CsNa2SbO4 [I-42m] by TASK -> mean electron effective mass 0.67 electron masses
LaCuAl5 [P4/mmm] by DFT (PBEsol) -> resistivity at 300 K 20.3 μΩ cm
GaSF [R3m], at 4 GPa by r2SCAN+D3(BJ) -> calculated smallest direct gap 4.106 eV
rhombohedral lanthanum aluminum oxide [R-3c, #167], -3% biaxial strain in the (0001) plane by DFT (r2SCAN) -> static dielectric constant 25.2 [experimental value: unstrained LaAlO3 (perovskite, R-3c): static permittivity = 23.4 (at microwave frequency)]
rhombohedral Pb5C2Ge3 [R3m, #160], at 4 GPa by DFT (PBEsol) (remark: without LO-TO splitting) -> highest zone-center phonon frequency 485 cm⁻¹
tetragonal Cu2Ru3W [P4/mmm, #123] by DFT (PBEsol) -> resistivity times mean free path, ρλ (in the basal plane) 4.585 10⁻¹⁶ Ω m², resistivity times mean free path, ρλ (along c) 10.59 10⁻¹⁶ Ω m², Poisson's ratio (Hill average) 0.347, longitudinal speed of sound in a polycrystal 5.362 km/s, transverse speed of sound in a polycrystal 2.594 km/s, elastic Debye temperature 367.0 K
triclinic Cu2SrSiS3Se [P1, #1] by PET-OMat-S (machine-learned potential) -> volume 21.6 Å³ per atom
chalcopyrite-type zinc silicon diphosphide, -3% uniaxial strain along [110], other dimensions held by DFT (PBEsol) -> calculated band gap 1.04 eV [experimental value: unstrained ZnSiP2 (I-42d): band gap = 2.08 eV (300 K, pseudodirect, reflectance spectra)]
zinc blende indium(III) phosphide [F-43m, #216], +0.8% uniaxial strain along [110] by DFT (PBEsol) -> lowest optical phonon at the zone centre (negative if imaginary) 294.2 cm⁻¹, mean lattice thermal conductivity at 300 K 64.24 W/(m K), mean lattice thermal conductivity at 300 K with a single isotope of each element 64.89 W/(m K) [experimental value: unstrained InP (zincblende, F-43m): thermal conductivity = 70 W/(m K) (298 K)]
triclinic AuAgN4Te2 [P-1, #2] by HISS -> calculated band gap 0.70 eV
In5As3Sb2 [Imm2] by DFT (PBEsol) -> volume 30.6 Å³ per atom
ScTlTe3 [Cmc21] by optB88-vdW -> density of states within about 0.2 eV of the Fermi level 0.125 states/eV per atom
trigonal SnTiS4 [P3m1, #156], -2% biaxial strain in the (0001) plane by r2SCAN+D3(BJ) -> volume 20.7 Å³ per atom
orthorhombic Sr3BaH4N4 [Imm2, #44] by DFT (r2SCAN) -> lattice constant a 5.314 Å, lattice constant b 11.16 Å, lattice constant c 6.410 Å, density 4.021 g/cm³, mean distance to the nearest neighbour 1.514 Å
Hf2InC MAX phase [P63/mmc], at 8 GPa by DFT (PBEsol) -> volume 16.4 Å³ per atom
CaCu5-type Pt5Sr, +1.2% biaxial strain in the (10-10) plane by DFT (r2SCAN) -> lattice constant c 4.411 Å, density 15.55 g/cm³, mean distance to the nearest neighbour 2.771 Å, shortest distance from Sr to its first shell of neighbours 3.112 Å, longest distance from Sr to its first shell of neighbours 3.531 Å, strain normal to the (10-10) plane -1.130 % [experimental value: unstrained Pt5Sr (Cu5Ca type, P6/mmm): density = 16.14 g/cm³; unstrained Pt5Sr (P6/mmm): a = 5.39, c = 4.37 Å (quoted from Pearson's handbooks)]
hexagonal NiRu5 [P-6m2, #187], +3.6% uniaxial strain along [1-100] by DFT (PBEsol) (remark: without LO-TO splitting) -> highest zone-center phonon frequency 276 cm⁻¹
hexagonal ordered Sn0.5Ge0.5 [P6_3mc, #186], -1% uniaxial strain along [0001] by PET-OMAD-S (machine-learned potential) -> volume 28.4 Å³ per atom
BaBiAsO6 [P312] by MACE-MPA-0 (machine-learned potential) -> shear modulus (Hill average) 33.27 GPa, Young's modulus (Hill average) 87.76 GPa, elastic constant C11 177.6 GPa, elastic constant C12 94.57 GPa, elastic constant C13 38.07 GPa, elastic constant C33 93.77 GPa
trigonal In2Ca2S5 [P-3m1, #164], -0.8% biaxial strain in the (0001) plane by vdW-DF2 (remark: without LO-TO splitting) -> highest zone-center phonon frequency 373 cm⁻¹
1T-hafnium(IV) selenide by rVV10 -> volume 25.8 Å³ per atom
Heusler InPd2Mn by DFT (r2SCAN) -> density of states within about 0.2 eV of the Fermi level 0.407 states/eV per atom, mean Fermi velocity 8.612 10⁵ m/s, spin polarisation near the Fermi level -17.06 %, largest spin moment on one atom 4.304 μB [experimental value: ordered moment = 4.3 μB (cubic, for Mn, 4.2 K)]
orthorhombic ordered Ge0.25Si0.75 [Cmme, #67] by DFT (r2SCAN) -> volume 21.9 Å³ per atom
Ba4H4At3Cl [I4mm] by optB88-vdW -> volume 29.6 Å³ per atom
trigonal Al2Ga2AsSb3 [P3m1, #156], -2% biaxial strain in the (11-20) plane by DFT (PBEsol) -> lowest optical phonon at the zone centre (negative if imaginary) 34.96 cm⁻¹
tetragonal AuTa [P4/nmm, #129] by DFT-LDA -> volume 16.9 Å³ per atom
zinc-blende ZnS [F-43m], +2% uniaxial strain along [001] by vdW-DF3-opt1 -> volume 19.4 Å³ per atom [experimental value: unstrained ZnS (F-43m): volume = 19.09 Å³/atom (diffraction)]
cubic AgPtY2 [Fm-3m, #225] by WC -> elastic constant C44 36.02 GPa, Poisson's ratio (Hill average) 0.349, longitudinal speed of sound in a polycrystal 3.946 km/s, transverse speed of sound in a polycrystal 1.901 km/s, elastic Debye temperature 228.4 K
monoclinic AlIn2P2As [Cm, #8], at 2 GPa by DFT (PBEsol) -> volume 23.8 Å³ per atom
monoclinic Al2Ga3N4P [Cm, #8] by mBJ (remark: doubtful) -> hole mass (harmonic mean over directions) 0.445 m_e
monoclinic LiScCaS3 [C2/m, #12] by GAM -> mean electron effective mass 0.58 electron masses
tetragonal SnLa2CaN [P4/mmm, #123] by DFT (r2SCAN) -> formation energy -1.15 eV per atom